Simulation summary

Task: estimate the OFR2 result for Cu₄CaBaSi₄N₂ (Cmmm, no. 65).
Answer: N(E) within ~0.4 eV of EF 0.297 states/eV per atom

Q: What does DFT (LDA) give for Ti₂ZrVGe₂ (titanium zirconium vanadium germanide) (P4̄m2, no. 115)?
A: The cell volume per atom is 15.8 Å³ per atom.

Q: What does DFT-PBEsol give for beta-cristobalite SiO₂ (I4̄2d, no. 122) (under uniaxial strain of +2% in the [110] direction, other dimensions fixed)?
A: The theoretical smallest valence-to-conduction band gap at the same k-point is 5.712 eV.
Experiment gives unstrained SiO2 (P42/mnm) an optical gap of 8.75 eV (single crystal, 290 K, optical absorption threshold).

Task: estimate the DFT (r2SCAN) result for CaMgZn2Al (I-4m2) (+1.5% biaxial strain in the (001) plane, other dimensions held).
Answer: lowest zone-centre optic mode frequency (negative when imaginary) 102.0 cm^-1